rhombohedral MgGa2O4 (magnesium gallium oxide) (R3m) by MACE-MPA-0 (machine-learned potential) → compression modulus 159 GPa [measured: MgGa2O4 (spinel, Fd-3m): bulk modulus 192 GPa (single crystal, 298 K, derived from measured elastic stiffnesses)]
rhombohedral Pb2SSe (R-3m) by DFT-LDA → compression modulus 62 GPa
orthorhombic TaCuTe3 (Amm2) by PET-OMAD-S (machine-learned potential) → compression modulus 54 GPa
cubic Fe (elemental iron) (Fm-3m) by GGA-PBE (remark: doubtful) → compression modulus 287 GPa [measured: Fe (Im-3m): bulk modulus 170 GPa (isothermal)]
half-Heusler TiNiSn (F-43m) by SevenNet-0+D3(BJ) (machine-learned potential) → compression modulus 127 GPa [measured: bulk modulus 124.9 GPa]
B1 yttrium monoantimonide by PET-OMat-S (machine-learned potential) → compression modulus 59 GPa [measured: bulk modulus 58 GPa (synchrotron powder X-ray diffraction under pressure)]
cubic NaGe3 (Pm-3m) by GGA-PBEsol → compression modulus 56 GPa
cubic Cd3Pd (Pm-3m), constrained to the PdAu3 lattice by MACE-MPA-0 (machine-learned potential) → compression modulus 131 GPa